Simulation summary

Crystal; Space group; Case; Functional; Computed largest energy gap near the Fermi level [eV]; Computed energy of the lowest unoccupied state relative to the highest occupied state [eV]; experiment
alpha-Si3N4; -; C_N defect (site 2 of 4), 1 in 16; GGA-PBEsol; 2.879; 0.000; undoped Si3N4 (P31c): optical gap = 5.6 eV (powder, diffuse reflectance edge)
antifluorite Li2S; Fm-3m; Na_Li defect, 1 in 32; r²SCAN; 3.891; 3.891; -
PbCdSSe; R3m; Sb_Pb defect, 1 in 7; r²SCAN; 1.340; 0.000; -
Hf2Sn2Se3S5; P1; -; GGA-PBE; 0.767; 0.767; -
Cs2HgF4; I4/mmm; under -1.5% of biaxial strain in the (001) plane (on the ordered crystal's own axes); GGA-PBE; 1.797; 1.797; -
ordered Si0.5Ge0.5; R3m; -; GGA-PBEsol; 0.380; 0.380; Si0.5Ge0.5 (alloy, amorphous): optical gap = 1.45 eV (film, hydrogenated a-Si,Ge:H, about 50 at.% Ge, glow discharge, Tauc plot)
In2Ga2S3Se; P3m1; S_Se (q = 0) defect, under +1.5% of biaxial strain in the (0001) plane, 32-atom cell; PBE+D4; 0.577; 0.577; -
BaSi6N8O; Cm; Ga substituting for Si (next to 3 N and 1 O), 1 in 12; r²SCAN+rVV10; 4.381; 0.000; -
InAlPAs; P3m1; Al_In (q = 0) defect, 36-atom cell; PBE0@PBE; 2.525; 2.525; -
Ge2N2O; Cm; V_O (q = 0) defect, 30-atom cell; PW91; 2.282; 2.282; -
zincblende GaP; -; V_P (q = 0) defect, 32-atom cell; r²SCAN+D3(BJ); 1.029; 0.000; undoped GaP (zinc blende, F-43m): band gap = 2.26 eV (indirect)
HCdOCl; P6_3mc; Al_Cd defect, 1 in 8; r²SCAN; 2.921; 0.000; -
SiSe2; Ibam; -; HSE06@PBE; 2.342; 2.342; SiSe2 (phase not stated): band gap = 2.4 eV
Li2TaNbO6; Amm2; neutral O vacancy (next to 1 Nb), 30-atom cell; HSE06@PBE; 3.260; 2.141; -
InGa2AlO6; R3; -; GGA-PBE; 2.362; 2.362; -
rocksalt PbSe; -; V_Pb (q = 0) defect, 32-atom cell; GGA-PBE; 0.333; 0.000; undoped PbSe (Fm-3m): band gap = 0.27 eV (approximate)
MoSeTe; P-6m2; -; PBE0@PBE; 1.733; 1.733; -
ordered Ge0.75Si0.25O2; P2/m; -; PBE0@PBE; 4.384; 4.384; -
wurtzite BP; -; Si_P defect, 1 in 18; GGA-PBE; 0.805; 0.000; undoped BP (zinc blende, F-43m): band gap = 2.0 eV
ordered Hf0.25Ti0.75O2; P2/m; -; GGA-PBE; 2.038; 2.038; -
GeSi5N8; I-4; Al substituting for Si (site 1 of 2), 1 in 10; GGA-PBEsol; 3.580; 0.000; -
InAlP2; P3m1; -; DFT-LDA; 1.332; 1.332; Al0.5In0.5P (alloy, F-43m): smallest direct gap = 2.69 eV (film, 5 K)
BiSb3Se6; Cm; O_i (q = 0) defect, 30-atom cell; HSE06@PBE; 0.267; 0.267; -
ordered CuCl0.5Br0.5; P2_13; -; GGA-PBEsol; 0.358; 0.358; -